Calculated properties

ordered In0.875Al0.125P0.875As0.125 [Pm] / HSE06@PBE / computed minimum direct band gap: 1.327 eV
BaCu2Se2 [I4/mmm] / DFT (LDA) / computed minimum direct band gap: 0.397 eV; vs measured: BaCu2Se2 (Pnma): band gap 1.63 eV (diffuse reflectance)
InSbSe2Te [R3m], cell parameters taken from BiSbSe2Te / PBE+D3(BJ) (remark: without LO-TO splitting) / highest-frequency Γ mode without LO–TO splitting: 182 cm⁻¹
TiSSe, sheet, on the lattice of ZrSSe / DFT-HSE06 / E_vac − E_VBM: 6.4 eV
ordered Mg0.5Cd0.25Zn0.25O [R3m] / SevenNet-l3i5 (machine-learned potential) / lowest q = 0 optical phonon frequency ν_opt (minus sign if imaginary): 90.62 cm⁻¹
ordered Ge0.25Si0.75O2 [P-4], +1.5% equibiaxial strain in (001), other strain components zero / rigid-ion Morse (force field) (remark: doubtful) / strain energy Es: 6.548 meV per atom / mean biaxial stress (tension positive): 3.797 GPa
HfSSe [R3m] / rev-vdW-DF2 / E_form: -1.4 eV per atom
Ba2SrTi3O9 [Pmm2] / SevenNet-l3i5+D3(BJ) (machine-learned potential) (remark: without LO-TO splitting) / highest-frequency Γ mode without LO–TO splitting: 736 cm⁻¹
TiNbI6 [Fm-3m], at 1 GPa / DFT (LDA) / volume per atom: 40 Å³/atom
Ru2FeSn [Fm-3m] / AM05 / bulk modulus B: 222 GPa
zinc-blende SiGe [F-43m] / optB88-vdW / volume per atom: 22 Å³/atom
ordered Ba0.5Sr0.5ZrO3 [P4/mmm] / DFT-PBEsol / computed E_gap: 3.2 eV
SnZrO3 [P4mm] / DFT-PBE / hole conductivity effective mass (directional harmonic mean): 0.513 m_e
hexagonal CdS, at 3 GPa / DFT-PBE (remark: doubtful) / direction-averaged optical dielectric constant: 6.065 / long-wavelength index of refraction (isotropic average): 2.463; vs measured: CdS (P63mc) at ambient pressure: electronic permittivity 5.38, refractive index 2.34 (low-intensity index)
LaYAl2O6 [Fm-3m] / SevenNet-l3i5 (machine-learned potential) / longitudinal sound velocity vl (polycrystalline): 7.824 km/s / polycrystalline shear wave velocity: 4.516 km/s / Debye temperature derived from elastic moduli: 677.4 K
HfScAuGa [F-43m] / LDA (VWN) / average DOS within approximately ±0.2 eV of the Fermi level: 1.270 states/eV per atom / average electron speed at the Fermi level: 2.040 10⁵ m/s
AlInSb2 [P-4m2], +1.5% uniaxial strain along [001] / PET-OMAD-S (machine-learned potential) / lowest q = 0 optical phonon frequency ν_opt (minus sign if imaginary): 52.63 cm⁻¹
PbSi5Ge6 [P-4m2] / DFT-PBEsol / mass per unit volume: 4.750 g/cm3 / average nearest-neighbor distance ⟨dNN⟩: 2.438 Å / a: 4.001 Å / lattice constant c: 17.11 Å / mean distance d_avg of the 4 nearest atoms from the Pb site: 2.644 Å
Ta2Nb2C3Si [R3m], [0001] axis strained uniaxially by +1.5% / DFT (LDA) / average DOS within approximately ±0.2 eV of the Fermi level: 0.503 states/eV per atom / strain energy Es: 2.409 meV per atom / uniaxial stress (tension positive): 4.378 GPa
LiNiAs2O7 [P2_1] / PBE+U / volume per atom: 13 Å³/atom
Ga6Al2NP7 [Pm], under biaxial strain of +1.6% in the (100) plane / HSE06@PBE / computed minimum direct band gap: 1.443 eV
SrZn2P2 [P-3m1], shear strain of +4.5% between the [11-20] and [0001] directions / DFT-r2SCAN / lowest q = 0 optical phonon frequency ν_opt (minus sign if imaginary): 87.03 cm⁻¹
Fe2PCl, sheet / vdW-DF-cx / total magnetic moment per atom: 1.1 μB/atom
Hf3AlN [Cmcm], under biaxial strain of +0.75% in the (001) plane / DFT-PBE / volume per atom: 17 Å³/atom
AsI3, free-standing 2D crystal, biaxially strained in plane by +2% / HSE06@PBE / E_vac − E_VBM: 6.6 eV
ordered In0.5Al0.5Bi [R-3m] / DFT-PBEsol (remark: without LO-TO splitting) / highest-frequency Γ mode without LO–TO splitting: 186 cm⁻¹
Zr3Ti4N7 [Immm] / PET-OMat-S (machine-learned potential) / bulk modulus B: 249 GPa
MgCd2PAs [P3m1] / MACE-MPA-0 (machine-learned potential) / volume per atom: 22 Å³/atom
CdZnS2 [P-4m2] / DFT-PBEsol / volume per atom: 22 Å³/atom
ZrSiO4 [P2], cell parameters taken from TiSiO4 / DFT-PBEsol / average nearest-neighbor distance ⟨dNN⟩: 1.712 Å / mean distance d_avg of the 4 nearest atoms from the Zr site: 1.960 Å
Ni [I4/mmm], at 8 GPa / DFT (LDA) / average electron speed at the Fermi level: 3.261 10⁵ m/s / largest local spin magnetic moment μ_spin: 0.590 μB; vs measured: Ni (Fm-3m) at ambient pressure: ordered moment 0.6 μB (for Ni, reduced to saturation at 0 K)
Mg2HfGeO6 [R3] / SevenNet-0 (machine-learned potential) (remark: without LO-TO splitting) / highest-frequency Γ mode without LO–TO splitting: 668 cm⁻¹